Computed values

Nb12O29 (C2/m), +1.6% biaxial strain in the (100) plane | r2SCAN | volume: 14.3 A^3/atom [measured: unstrained Nb12O29 (C2/m): volume 13.96 Å³/atom (diffraction)]
IrNi₃Cu₆Al₂ (P3m1) | PBEsol | volume: 11.7 A^3/atom
IrPt₂PdSi₄ (Pm) | PBEsol | volume: 14.6 A^3/atom
Sc₄ZrNi₅ (P4/mmm) | r2SCAN | volume: 15.8 A^3/atom
HfNbMo₂N₄ (P-3m1) | MACE-MPA-0 (machine-learned potential) | volume: 10.7 A^3/atom
Sc₂GeSe₄ (C2/m) | PET-OMat-S (machine-learned potential) | volume: 25.0 A^3/atom
CeCoGeH (P4/nmm), -2.4% (110) biaxial strain | PBEsol | volume: 13.7 A^3/atom [measured: unstrained CeCoGeH (P4/nmm): volume 15.78 Å³/atom (diffraction)]
UIn3 (Pm-3m) | rVV10 (remark: not the ground state) | volume: 25.7 A^3/atom [measured: volume 24.35 Å³/atom (diffraction)]
21H-SiC (P3m1) | r2SCAN | volume: 10.3 A^3/atom [measured: SiC (51-layer polytype, R3m): volume 10.34 Å³/atom (diffraction)]
Pb2ZrTaO6 (Fm-3m) | AM05 | volume: 13.8 A^3/atom
LiNbO3 (P4mm) | HSE06 | volume: 12.4 A^3/atom [measured: LiNbO3 (R3c): volume 10.62 Å³/atom (diffraction)]
PbNiO₃ (Pm-3m) | AM05+U | volume: 10.3 A^3/atom
MnSnS₄ (P2/m), (001)-layered antiferromagnetic order | r²SCAN+rVV10 | volume: 20.6 A^3/atom
Zr5N4 (I4/m) | PBEsol | volume: 13.2 A^3/atom
Mo₃S₂Se₄ (Cm) | PET-OMat-S+D3(BJ) (machine-learned potential) | volume: 18.9 A^3/atom
dolomite (CaMgC₂O₆), uniaxially strained by +0.8% along [11-20] | PET-OMAD-S (machine-learned potential) | volume: 10.7 A^3/atom [measured: unstrained CaMgC2O6 (R-3): volume 10.67 Å³/atom (297 K, diffraction)]
Ni₃PdPt₄Pb₄ (I4mm), -3% (100) biaxial strain | PET-OMat-S (machine-learned potential) | volume: 18.0 A^3/atom
CsLiZnS2 (I-4m2) | HSE06 | volume: 23.4 A^3/atom
PbGeO₃ (Pmmn) | rev-vdW-DF2 | volume: 14.4 A^3/atom [measured: PbGeO3 (R-3): volume 17.08 Å³/atom (293 K, diffraction)]
NbMo₂CrN₂ (P4mm) | PBEsol | volume: 11.6 A^3/atom
Ba₂Se₃ (P-1) | rMS-RPBEl | volume: 35.4 A^3/atom
BSiSbN₄ (R3) | TM | volume: 14.7 A^3/atom
Hf2TaNiSi4 (Pmm2) | PBEsol | volume: 15.3 A^3/atom
Zr₂MnIr₂CuAl₂ (P-4m2), P-4m2 configuration, 67% heteroatomic pairs | PBEsol | volume: 15.0 A^3/atom
LuTaO₄ (I4₁/a), under 20 GPa pressure | PBEsol | volume: 10.5 A^3/atom [measured: LuTaO4 (P2/c) at ambient pressure: volume 11.92 Å³/atom (diffraction)]
LiMn₃O₆ (C2/m) | PBEsol | volume: 10.7 A^3/atom
Cs2Na2HfS4 (C222) | PBEsol | volume: 33.1 A^3/atom
Fe₂Si (P-3m1), +0.5% (0001) biaxial strain | LDA | volume: 10.2 A^3/atom
InBi₃Se₂Te₄ (Imm2) | PBEsol | volume: 30.1 A^3/atom
ordered HfS₀.₅Se₁.₅ (P3m1), -1% (0001) biaxial strain | rev-vdW-DF2 | volume: 23.7 A^3/atom
C₂₆H₁₀F₄S₄ (P2₁/c) | r²SCAN+D3(BJ) | volume: 11.2 A^3/atom [measured: volume 11.46 Å³/atom (113 K, diffraction)]
IrGe₄ (P3₁21), -4.5% (0001) biaxial strain | r2SCAN | volume: 16.4 A^3/atom